- In3AsSb2 (I-4m2), +2.25% biaxial strain in the (001) plane: PBEsol cell volume per atom 33.1 A^3/atom
- Lu2Si2O7 (C2/m), on the lattice of Sc2Si2O7: PBE (remark: without LO-TO splitting) maximum zone-center phonon frequency (no LO-TO splitting) 1138 cm⁻¹
- β-ZrNCl, under biaxial strain of -4.5% in the (0001) plane: PET-OMat-S+D3(BJ) (machine-learned potential) cell volume per atom 16.2 A^3/atom; vs experiment: unstrained ZrNCl (R-3m): volume 17.29 Å³/atom (diffraction)
- rutile-type CrO₂: PET-OMat-S (machine-learned potential) cell volume per atom 10.0 A^3/atom; vs experiment: volume 9.50 Å³/atom (diffraction)
- CoPt3Ge2Si2 (Pm): vdW-DF-cx N(E) within ~0.2 eV of E_F 0.307 states/eV per atom
- AuAlS₂ (No. 123): rev-vdW-DF2 elastic stiffness constant C33 203.7 GPa, elastic stiffness constant C44 33.00 GPa
- ordered NiGe₀.₅Si₀.₅ (No. 31), +3% equibiaxial strain in (001), other strain components zero: WC (remark: doubtful) N(E) within ~0.2 eV of E_F 0.318 states/eV per atom
- Ag₄CuAl₅ (No. 187), [112̄0], [0001] shear strain component = +1.12%: LDA N(E) within ~0.2 eV of E_F 0.263 states/eV per atom, E_strain 0.262 meV atom⁻¹, τ 0.473 GPa
- HfCrN (No. 65), [100], [001] shear strain component = +2.25%: PBE mean nearest-neighbour distance 2.040 Å, minimum first-shell distance around Hf 2.220 Å, distance from hafnium to the furthest atom in its first coordination sphere 2.224 Å
- YSc (No. 187), under biaxial strain of -1.2% in the (0001) plane: PBEsol+SOC N(E) within ~0.2 eV of E_F 1.991 states/eV per atom, mean Fermi speed 2.263 10⁵ m/s
- SiO₂ (No. 154), at p = 9 GPa: PBEsol cell volume per atom 10.8 A^3/atom; vs experiment: SiO2 (P3121) at ambient pressure: volume 12.62 Å³/atom (diffraction)
- Rb₂Cu₃S₄ (No. 69): rSCAN N(E) within ~0.2 eV of E_F 0.863 states/eV per atom